formula	symmetry	case	functional	remark	highest-frequency Γ mode without LO–TO splitting [cm⁻¹]	expt.
Ga3BP3Sb	Amm2	-	PET-MAD-S 1.6 (machine-learned potential)	without LO-TO splitting	599	-
trigonal AcScSeO6	P312	with the lattice vectors of AcScTeO6	r²SCAN+D3(BJ)	without LO-TO splitting	654	-
Mg2AlIn3O8	R-3m	-	MACE-MPA-0 (machine-learned potential)	without LO-TO splitting	610	-
tetragonal MgIn2Te4	I4/m	-	r²SCAN	without LO-TO splitting	217	-
1T-SnSe2	-	+1.5% [11-20] uniaxial strain	r²SCAN+D3(BJ)	without LO-TO splitting	248	-
WMoSi2	P4mm	-	GGA-PBEsol	without LO-TO splitting	382	-
SO2	P212121	-	rVV10	without LO-TO splitting	1237	SO2 (Aea2): highest zone-centre phonon = 1322 cm⁻¹ (infrared absorption)
orthorhombic InGaS2	Pmn2_1	-2.4% [010] uniaxial strain	GGA-PBEsol	doubtful: it relaxed to a cell whose proportions differ from the given one's by over 8%; without LO-TO splitting	367	-
wolframite-type NiMoO4	P2/c	-3% biaxial strain in the (001) plane, other dimensions held	r²SCAN	not the ground state; without LO-TO splitting	870	unstrained NiMoO4 (P2/c): highest zone-centre phonon = 852 cm⁻¹ (polycrystal, 295 K, Raman spectroscopy)
monoclinic Rb4HCl2Br	P2/m	-	GGA-PBEsol	without LO-TO splitting	435	-
trigonal CaZn2As2	P-3m1	with the lattice vectors of CaCd2As2	LDA	without LO-TO splitting	185	-
tetragonal WPtNi	P4/nmm	-	GGA-PBEsol	without LO-TO splitting	251	-
hexagonal RbIn2TlSe4	P-6m2	-1% equibiaxial strain in (10-10)	r²SCAN	without LO-TO splitting	208	-
KAuCl2	R-3m	-	r²SCAN	without LO-TO splitting	337	-
orthorhombic GeSiO4	P222_1	-	GGA-PBEsol	without LO-TO splitting	1080	-
VNi5	F-43m	on the lattice of ZrNi5	r²SCAN	without LO-TO splitting	403	-
RuPtO4	Cmmm	+2.4% biaxial strain in the (001) plane, other dimensions held	GGA-PBEsol	without LO-TO splitting	655	-
tetragonal CaTl2SnSe4	I-42m	-	MACE-MPA-0 (machine-learned potential)	without LO-TO splitting	210	-
orthorhombic Ga2Al2N3Sb	Cmm2	-	GGA-PBEsol	without LO-TO splitting	548	-
monoclinic Mg2Si2P3Sb	C2	-	GGA-PBEsol	without LO-TO splitting	470	-
tetragonal WZnAl2	I-4m2	+2% (001) biaxial strain, out-of-plane dimension fixed	GGA-PBEsol	without LO-TO splitting	328	-
orthorhombic PbO	Pnma	-	LDA	doubtful; without LO-TO splitting	503	-
tetragonal CuAl2SbSe2	I-4m2	-	PET-OMAD-S (machine-learned potential)	without LO-TO splitting	361	-
trigonal Al2BP3	P3m1	+3% [0001] uniaxial strain	r²SCAN	without LO-TO splitting	679	-